Computed values

When Ag5Sn2 in P4/mmm is calculated with GGA-PBEsol, the ΔH<sub>f</sub> is 0.0 eV/atom.

We ran SevenNet-0 (machine-learned potential) on Hf<sub>2</sub>Se<sub>3</sub> in C2/m (on the lattice of Hf2S3) and found that its Voigt–Reuss–Hill shear modulus is 42.77 GPa, its Hill Young's modulus E<sub>H</sub> is 113.2 GPa, its ν<sub>VRH</sub> is 0.323, its polycrystalline P-wave velocity is 4.052 km/s, its polycrystalline transverse sound velocity is 2.071 km/s and its Debye temperature from elastic constants is 255.4 K.

We ran r2SCAN meta-GGA on Ga<sub>3</sub>N<sub>2</sub>As in R3 (at 3 GPa) and found that its relative volume change is -2.348 %.

When B<sub>4</sub>P<sub>3</sub>As in I-42m is calculated with GFN1-xTB (tight binding), the incompressibility is 159 GPa.

When LuPd<sub>3</sub>B in Pm-3m is calculated with TASK, the mean density of states in a window of roughly ±0.2 eV centred on E<sub>F</sub> is 0.444 states/eV per atom.

We ran SOGGA on TaCu<sub>5</sub> in C2/m and found that its mean density of states in a window of roughly ±0.2 eV centred on E<sub>F</sub> is 0.380 states/eV per atom.

When Si2CAs4 in Aea2 is calculated with GGA-PBEsol, the calculated energy band gap is 0.0 eV.

We ran rev-vdW-DF2 on GeAs<sub>2</sub>Te<sub>4</sub> in R-3m (+2% uniaxial strain along [11-20]) and found that its volume is 28 Å³/atom.

We ran r2SCAN meta-GGA on BaCa<sub>2</sub>Zn<sub>2</sub>Ga<sub>2</sub> in R-3m and found that its ΔH<sub>f</sub> is -0.4 eV/atom.

We ran r2SCAN meta-GGA on Y<sub>3</sub>NiLiCuAl<sub>3</sub> in P-62c (+2.4% biaxial strain in the (0001) plane) and found that its mean density of states in a window of roughly ±0.4 eV centred on E<sub>F</sub> is 0.740 states/eV per atom, its elastic strain energy is 6.105 meV/atom and its average in-plane stress (tensile positive) is 1.241 GPa.

We ran HISS on IrCsS₂ in P6₃/mmc and found that its incompressibility is 82 GPa.

When IrRhSi<sub>2</sub> in P2<sub>1</sub>/m (+0.5% biaxial strain in the (010) plane) is calculated with SCAN (remark: doubtful: the average over energy may be far from the value at the Fermi level itself, and can even change the other way), the mean density of states in a window of roughly ±0.2 eV centred on E<sub>F</sub> is 0.309 states/eV per atom.

We ran GGA-PBEsol on CdAl<sub>2</sub>SiO<sub>6</sub> in R3 (remark: doubtful) and found that its reciprocal of the direction-averaged inverse hole effective mass is 1.817 mₑ.

In the lab, PdSb (P63/mmc) shows a volume of 20.10 Å³/atom (diffraction). We ran r2SCAN meta-GGA on NiAs-type palladium antimonide and found that its volume is 21 Å³/atom.

When K<sub>2</sub>MgCl<sub>2</sub>I<sub>2</sub> in I4/mmm (at 1.5 GPa) is calculated with AK13, the calculated energy band gap is 5.8 eV.

We ran GGA-PBEsol on Fe2CoGe in F-43m (-1% uniaxial strain along [001]) and found that its density ρ is 9.061 g/cm³, its average nearest-neighbor distance is 2.437 Å, its distance from cobalt to the closest atom in its first coordination shell is 2.437 Å, its longest center-to-vertex distance in the Co coordination polyhedron is 2.437 Å and its mean transverse normal strain is 0.407 %.

When Ti<sub>5</sub>Co<sub>4</sub>Ag in P4/mmm is calculated with GGA-PBEsol, the mean density of states in a window of roughly ±0.2 eV centred on E<sub>F</sub> is 1.123 states/eV per atom, the electron spin polarization in an energy window around E<sub>F</sub> is 15.32 % and the maximum atom-resolved spin moment is 0.655 μ_B.

When NbCo<sub>4</sub>Al in F-43m is calculated with RPA@r²SCAN, the ΔH<sub>f</sub> is -0.1 eV/atom.

We ran GGA-PBEsol on Zr5FeZn4 in P4/mmm and found that its cell parameter a is 3.253 Å, its length of lattice vector c is 16.44 Å, its density ρ is 7.386 g/cm³ and its average nearest-neighbor distance is 2.814 Å.

When Zr3TiO8 in P-43m (+2.4% biaxial strain in the (001) plane, other dimensions held) is calculated with MN15-L, the electron band mass is 2.05 mₑ.

When GaBPAs in R3m (-1.2% biaxial strain in the (0001) plane) is calculated with GW (G₀W₀@r²SCAN), the calculated minimum vertical band gap is 2.247 eV.

When HfMnGaC in P-6m2 (no spin) is calculated with vdW-DF-cx+SOC, the calculated energy band gap is 0.0 eV.

When ordered In<sub>0.5</sub>Ga<sub>0.5</sub>Bi in Pmm2 (on the lattice of InGaSb2) is calculated with HSE06 hybrid DFT, the calculated energy band gap is 0.0 eV.

We ran MACE-MPA-0 (machine-learned potential) on MnFeCo<sub>3</sub>Pd<sub>3</sub> in P4mm (remark: without LO-TO splitting) and found that its top zone-centre optical mode is 226 cm^-1.

We ran r2SCAN meta-GGA on ordered Ga<sub>0.4</sub>Sc<sub>0.6</sub>N in I4/mmm and found that its volume is 11 Å³/atom.

As measured, Mn3Si (Fm-3m) has a volume of 11.67 Å³/atom (diffraction). When D03 trimanganese silicide is calculated with DFT-LDA (remark: doubtful: the cell isn't fully relaxed), the volume is 10 Å³/atom.

In the lab, TiPt (Pmma) shows a = 4.55 Å (powder, X-ray diffraction, on the paper's own axes). When B19 TiPt in Pmma (+3% uniaxial strain along [010]) is calculated with r2SCAN meta-GGA, the cell parameter a is 4.560 Å, the length of lattice vector b is 2.846 Å, the length of lattice vector c is 4.833 Å, the density ρ is 12.86 g/cm³, the average nearest-neighbor distance is 2.739 Å and the distance from platinum to the closest atom in its first coordination shell is 2.739 Å.

When Co6Sn5Al in Cmmm (+3.6% biaxial strain in the (010) plane) is calculated with r2SCAN meta-GGA, the longest center-to-vertex distance in the Co coordination polyhedron is 3.333 Å and the ε<sub>zz</sub> (z normal to the (010) plane) is -3.971 %.

We ran DD-r²SCANH on Sr2B2SiO7 in P-421m and found that its calculated energy band gap is 8.6 eV.

In the lab, CS14 (R-3m) at ambient pressure shows a volume of 25.30 Å³/atom (diffraction). We ran rev-vdW-DF2 on CS<sub>14</sub> in R-3m (at 0.5 GPa) and found that its volume is 24 Å³/atom.

When YV2Co2 in I4/mmm is calculated with MACE-MPA-0 (machine-learned potential) (remark: doubtful: it relaxed to a cell whose proportions differ from the given one's by over 8%), the Voigt–Reuss–Hill shear modulus is 30.47 GPa, the Hill Young's modulus E<sub>H</sub> is 81.07 GPa, the elastic stiffness c11 is 118.7 GPa, the elastic stiffness c12 is 83.38 GPa, the elastic stiffness c13 is 64.73 GPa and the elastic stiffness c33 is 82.42 GPa.

We ran HSE06+D3 on phosphorus (P) in R-3m (+2.4% uniaxial strain along [0001]) and found that its mean transverse normal strain is -0.140 %.